Simulation summary

r2SCAN+D3(BJ) predicts that HF (hydrogen fluoride) (Cmc21) (at 1 GPa) (remark: doubtful: two programs disagree under rVV10) has a V/N of 7.9 Å³/atom. r²SCAN gives Pb3Sn3SeS5 (Cm) (+0.75% biaxial strain in the (100) plane) a V/N of 27.8 Å³/atom. GGA-PBEsol predicts that MnCr7 (I4/mmm) (remark: doubtful) has a V/N of 11.1 Å³/atom. MACE-MPA-0 (machine-learned potential) predicts that BaMg2Sb2 (I4/mmm) has a V/N of 31.5 Å³/atom. When BaMg2Sb2 (P-3m1) is measured, the volume is 31.92 Å³/atom (diffraction). HSE gives Na4H4TeS3 (Cm) a V/N of 18.4 Å³/atom. mBEEF gives MgZr2 (C2/m) a V/N of 23.2 Å³/atom. HSE predicts that Cu2GeS2Se (Imm2) (-1% biaxial strain in the (001) plane) has a V/N of 19.5 Å³/atom. GGA-PBEsol gives InAl2As3 (Imm2) (at 2 GPa) a V/N of 23.8 Å³/atom. HSE06+D3(BJ) predicts that In3GaSe2S2 (Cm) (at 6 GPa) has a V/N of 20.4 Å³/atom. r²SCAN predicts that Ti3Mo2 (R-3m) (-1% biaxial strain in the (0001) plane) has a V/N of 16.0 Å³/atom. r2SCAN+D3(BJ) gives ScAlF6 (Fm-3m) a V/N of 13.8 Å³/atom. BLYP predicts that Mg2CdZnO4 (P4mm) has a V/N of 11.5 Å³/atom. SevenNet-l3i5 (machine-learned potential) gives Y6Ge2Te3Se (C2) a V/N of 27.5 Å³/atom. HSE gives In2Se (indium(I) selenide) (P-3m1) (-1% biaxial strain in the (11-20) plane) a V/N of 27.7 Å³/atom. r²SCAN gives CoPt7 (I4/mmm) a V/N of 14.9 Å³/atom. DFT-LDA predicts that WPdPt (Cmcm) (+3.6% biaxial strain in the (100) plane) has a V/N of 15.3 Å³/atom. PBEsol+D3 predicts that cinnabar (mercury sulfide) (-0.8% biaxial strain in the (11-20) plane) has a V/N of 20.1 Å³/atom. Experiment gives unstrained HgS (P3221) a volume of 23.55 Å³/atom (diffraction). HSE predicts that PdPt2Sb2 (R-3m) (+2% uniaxial strain along [1-100]) has a V/N of 19.8 Å³/atom. HSE06+D3(BJ) gives HfMo3S6Te2 (P3m1) a V/N of 19.1 Å³/atom. GGA-PBEsol predicts that bismite (bismuth oxide) (-0.8% biaxial strain in the (001) plane) has a V/N of 16.1 Å³/atom. Measurements on unstrained Bi2O3 (P21/c) find a volume of 16.51 Å³/atom (diffraction). SG4 gives Lu3GeS2 (P-3m1) a V/N of 20.2 Å³/atom. SCAN gives Si3C (P3m1) (at 15 GPa) a V/N of 13.2 Å³/atom. r2SCAN+SOC gives ZrZnAg (I4mm) a V/N of 17.9 Å³/atom. SevenNet-0 (machine-learned potential) predicts that NaInSnF6 (P312) (+0.5% biaxial strain in the (0001) plane) has a V/N of 18.9 Å³/atom. r²SCAN predicts that RhCu (R-3m) has a V/N of 12.8 Å³/atom. r2SCAN+D3(BJ) predicts that HgMoO4 (mercury(II) molybdate) (C2/c) has a V/N of 13.6 Å³/atom. Measurements on HgMoO4 (C2/c) find a volume of 13.58 Å³/atom (diffraction). GGA-PBEsol gives InAl2Sb3 (I-4m2) a V/N of 31.0 Å³/atom. PET-OMAD-S (machine-learned potential) gives Ba3Be3As2PH3 (R3) a V/N of 17.5 Å³/atom. HSE predicts that PbCd5Se6 (R3) has a V/N of 30.6 Å³/atom. GGA-PBEsol gives SrLa2TiO6 (C2/m) a V/N of 14.3 Å³/atom. DFT-LDA gives SrAl2C2 (P-3m1) a V/N of 13.6 Å³/atom. DFT-LDA gives LiTaRuSn (F-43m) a V/N of 15.0 Å³/atom.